GW (G0W0 from PBE) gives monoclinic AlGa₂ScN₄ (space group Pm) a calculated electronic band gap of 3.73 eV.
B3LYP gives TiPtS2Se2 (space group P2/m) a calculated electronic band gap of 1.14 eV.
PET-OMAD-S (machine-learned potential) gives tetragonal Li₃PS₂Se₂ (space group P4̄2m) (ordering with Cmm2 symmetry, 57% of pairs unlike) a compression modulus of 32 GPa.
r²SCAN+D3(BJ) predicts that trigonal Ga₃P₂As (space group P3m1) (at the lattice parameters of In₃P₂As) (remark: doubtful: the gap is so narrow that the bands may be crossed or inverted) has a calculated minimum vertical band gap of 0.043 eV.
HSE06@PBE predicts that rhombohedral ordered Mg₀.₅Zn₀.₅O (space group R3̄m) ([0001] axis strained uniaxially by -3%) has a calculated minimum vertical band gap of 4.914 eV. Measurements on Mg0.5Zn0.5O (alloy, P63mc) find a band gap of 4.5 eV (film).
MACE-MPA-0 (machine-learned potential) predicts that HfZr2SnO8 (space group Amm2) (remark: without LO-TO splitting) has a top zone-centre optical mode of 673 1/cm.
r²SCAN+rVV10 gives hexagonal AlGa₂ScO₆ (space group P6̄m2) (remark: without LO-TO splitting) a top zone-centre optical mode of 846 1/cm.
DFT-PBEsol predicts that trigonal SnCdCu₂O₄ (space group P3̄m1) ([11̄00] axis strained uniaxially by -2%) has an atomic volume of 14.3 Å³/atom.
PBE0@PBE predicts that orthorhombic GaInPAs (space group Pmn2₁) has a calculated minimum vertical band gap of 1.561 eV.
WC predicts that hexagonal Ga₂Y (space group P6/mmm) has a DOS within ~0.2 eV of EF of 0.411 states/eV per atom and a mean magnitude of the group velocity on the Fermi surface of 6.389 10⁵ m/s.
EAM (force field) predicts that L12 Ag₃Mg has an atomic volume of 18.2 Å³/atom. In the lab, Ag3Mg (Pm-3m) shows a volume of 17.34 Å³/atom (diffraction).
DFT-PBE predicts that SrCu2B2O6 (space group I4/mcm) (+2% biaxial strain in the (100) plane) (remark: not the ground state) has an atomic volume of 13.3 Å³/atom. Measurements on unstrained SrCu2B2O6 (I4/mcm) find a volume of 12.25 Å³/atom (diffraction).
DFT (r2SCAN) predicts that orthorhombic TiNb₂HfO₈ (space group Cmm2) (remark: doubtful) has a DOS within ~0.4 eV of EF of 0.366 states/eV per atom and a spin polarization around the Fermi energy of 81.52 %.
PBE+U gives orthorhombic Cu₂MnBa₂O₅ (space group Cmmm) a unit-cell parameter a of 4.141 Å, a lattice parameter b of 19.94 Å and a lattice parameter c of 3.856 Å.
DFT (r2SCAN) gives trigonal Ti₂Si₃C₅ (space group P3m1) (pressurized to 8 GPa) a unit-cell parameter a of 3.132 Å, a lattice parameter c of 12.96 Å, a crystal density of 3.620 g/cm³, an avg. NN distance rNN of 1.893 Å, a shortest Ti–neighbor distance in the first coordination shell of 1.956 Å and a largest Ti–ligand distance in the first coordination shell of 2.063 Å.
DFT (r2SCAN) predicts that CuPt-ordered In₀.₅Ga₀.₅Sb has an atomic volume of 32.0 Å³/atom.
PET-OMAD-S (machine-learned potential) predicts that YScPb (space group I4/mmm) (-1.5% biaxial strain in the (001) plane) has an atomic volume of 25.8 Å³/atom.
DFT-PBE gives tetragonal Ni₂CaAs₂ (space group I4/mmm) a DOS within ~0.2 eV of EF of 0.518 states/eV per atom.
CHGNet 0.3.0 (machine-learned potential) predicts that Mo (space group Im-3m) has a compression modulus of 292 GPa. Measurements on Mo (Im-3m) find a bulk modulus of 261 GPa (fiber).
GFN1-xTB (tight binding) gives wurtzite gallium(III) arsenide (space group P6₃mc) a modulus of rigidity (Hill average) of 29.79 GPa, a Young's modulus (Voigt–Reuss–Hill average) of 75.82 GPa, an elastic constant C11 of 98.42 GPa, an elastic constant C12 of 38.01 GPa, an elastic constant C13 of 27.56 GPa and an elastic constant C33 of 117.5 GPa. Experiment gives GaAs (F-43m) a shear modulus of 46.6 GPa and a Young's modulus of 119 GPa (single crystal).
DFT-PBE gives cubic double perovskite strontium magnesium tungstate (pressurized to 2 GPa) a unit-cell parameter a of 7.955 Å, a crystal density of 6.325 g/cm³ and an avg. NN distance rNN of 2.118 Å.
GFN1-xTB (tight binding) gives monoclinic ordered W₀.₅Mo₀.₅S₂ (space group Pm) (-2.4% equibiaxial strain in (001)) a DOS within ~0.4 eV of EF of 0.301 states/eV per atom.
DFT-PBEsol predicts that beta-gallium(III) oxide has a shortest Ga–neighbor distance in the first coordination shell of 1.839 Å and a largest Ga–ligand distance in the first coordination shell of 2.080 Å.
DFT-PBE predicts that cubic carbon (space group Fd3̄m) (pressurized to 4 GPa) has a static dielectric constant κ of 5.8. Experimentally, C (diamond, Fd-3m) at ambient pressure has a static permittivity of 5.7 (CVD).
PET-OMAD-S (machine-learned potential) predicts that ZrAl3-type InPd₃ (initialized in form 1 of I4/mmm) has a modulus of rigidity (Hill average) of 51.25 GPa, a Young's modulus (Voigt–Reuss–Hill average) of 139.0 GPa, an elastic constant C11 of 210.6 GPa, an elastic constant C12 of 122.6 GPa, an elastic constant C13 of 147.4 GPa and an elastic constant C33 of 192.7 GPa.
DFT-PBEsol gives Rh3Si2 (space group P-3m1) (+1% biaxial strain in the (0001) plane) a DOS within ~0.2 eV of EF of 0.236 states/eV per atom, a strain-induced change in total energy of 2.873 meV atom⁻¹ and a half-trace of the in-plane stress tensor (compression negative) of 3.391 GPa.
PET-MAD-S 1.6 (machine-learned potential) predicts that trigonal Na₃Cl₂I (space group P3̄m1) (+1.6% equibiaxial strain in (0001)) has a strain-induced change in total energy of 1.592 meV atom⁻¹ and a half-trace of the in-plane stress tensor (compression negative) of 0.613 GPa.
PET-OMat-S (machine-learned potential) predicts that trigonal AlGaInAs₃ (space group P3m1) (remark: without LO-TO splitting) has a top zone-centre optical mode of 345 1/cm.
DFT-PBEsol gives LiNbO3-type magnesium metastannate ([0001] axis strained uniaxially by -1%) a lowest Γ-point phonon frequency excluding acoustic modes (imaginary reported as negative) of 189.0 1/cm.
DFT-PBEsol predicts that In5PAs4 (space group I-4) (+2% biaxial strain in the (001) plane, other dimensions held) has an avg. NN distance rNN of 2.628 Å, a shortest As–neighbor distance in the first coordination shell of 2.665 Å and a largest As–ligand distance in the first coordination shell of 2.671 Å.
DFT-PBEsol predicts that monoclinic InScYN₃ (space group C2/m) has an atomic volume of 12.7 Å³/atom.
DFT (r2SCAN) gives Sr (space group Im-3m) (-0.8% biaxial strain in the (001) plane) a DOS within ~0.2 eV of EF of 1.192 states/eV per atom.